ordered Sn0.25Ge0.75Pb2 [P3m1]
functional: LDA
remark: doubtful: it includes the strain energy of another functional's geometry
formation energy: 0.28 eV/atom

Rb4HCl2Br [P2/m], -1% uniaxial strain along [100]
functional: B1WC
calculated smallest direct gap: 4.844 eV

VPd [Pmma]
functional: vdW-DF
volume: 14.8 Å³/atom

orthorhombic InVO4, uniaxial strain ε = +1.6% along [100]
functional: GGA-PBEsol
remark: without LO-TO splitting
highest zone-center phonon frequency: 929 cm-1
measured: unstrained InVO4 (Cmcm): highest zone-centre phonon = 918 cm⁻¹ (Raman)

Cs2PbZn2Se4 [C2/m], lattice parameters set to Cs2PbZn2S4 values
functional: M11
calculated band gap: 6.47 eV

half-Heusler ScPdSb [F-43m]
functional: HSE12
calculated smallest direct gap: 1.605 eV

InScGe2O7 [C2]
functional: r2SCAN+rVV10
mean electron effective mass: 0.38 m_e

NaInP2Se3S3 [P1], on the lattice of NaAlP2Se3S3
functional: r2SCAN+D3(BJ)
remark: without LO-TO splitting
highest zone-center phonon frequency: 575 cm-1

Rb2ZrCl2I4 [C2/m]
functional: HSE
formation energy: -1.66 eV/atom

BiSbOS2 [P4/nmm], (001) in-plane biaxial strain of +1.5%
functional: r2SCAN+D3(BJ)
energy relative to the unstrained cell: 5.774 meV/atom
mean in-plane stress, positive in tension: 2.897 GPa

CuGeAsS [R3m]
functional: PET-MAD-S 1.6 (machine-learned potential)
remark: without LO-TO splitting
highest zone-center phonon frequency: 373 cm-1

ZrPd2Au [I4/mmm]
functional: AM05
density of states within about 0.2 eV of the Fermi level: 0.326 states/eV per atom
mean Fermi velocity: 5.891 10⁵ m/s

TaCu6Al [P4/mmm], on the lattice of TaPd6Al
functional: HSE
density of states within about 0.2 eV of the Fermi level: 0.454 states/eV per atom

Sc2Se3 [C2/c]
functional: r²SCAN
volume: 24.2 Å³/atom

Cs2SrF4 [I4/mmm], (001) in-plane biaxial strain of -0.5%
functional: HSE
remark: without LO-TO splitting
highest zone-center phonon frequency: 358 cm-1

Sn5Si3 [Amm2]
functional: LDA
formation energy: 0.13 eV/atom

MgCN2 [R-3m]
functional: HSE06+BSE
binding energy of the lowest direct exciton: 1.447 eV
refractive index at 589 nm with excitons: 1.941

BaCoIrAs2 [F222]
functional: PBEsol+DMFT
largest lasting moment of a d shell in the paramagnet: 0.239 μB
largest instantaneous moment of a d shell: 1.437 μB
mass enhancement of the quasiparticles: 1.198

ordered Cd0.2Hg0.8Se0.4S0.2Te0.4 [Cm]
functional: GGA-PBEsol
transverse speed of sound in a polycrystal: 1.379 km/s
elastic Debye temperature: 148.6 K

HfZr2S3Te3 [Cm]
functional: r2SCAN+D3(BJ)
calculated band gap: 0.00 eV

Rb2PdF2I2 [Pmm2]
functional: GGA-PBEsol
lowest optical phonon at the zone centre (negative if imaginary): 26.26 cm⁻¹

Be2Cd2ZnTe5 [R3m]
functional: PET-OMat-S+D3(BJ) (machine-learned potential)
shear modulus (Hill average): 20.06 GPa
Young's modulus (Hill average): 52.82 GPa
elastic constant C11: 74.19 GPa
elastic constant C12: 30.80 GPa
elastic constant C13: 31.19 GPa
elastic constant C33: 101.7 GPa

ordered Hf0.5Ti0.5NiW [Imm2]
functional: GGA-PBEsol
formation energy: -0.10 eV/atom

delta-Al3Ni2, -3% uniaxial deformation along [11-20], cell otherwise fixed
functional: mBEEF
density of states within about 0.2 eV of the Fermi level: 0.248 states/eV per atom
energy relative to the unstrained cell: 10.27 meV/atom
uniaxial stress, positive in tension: -8.318 GPa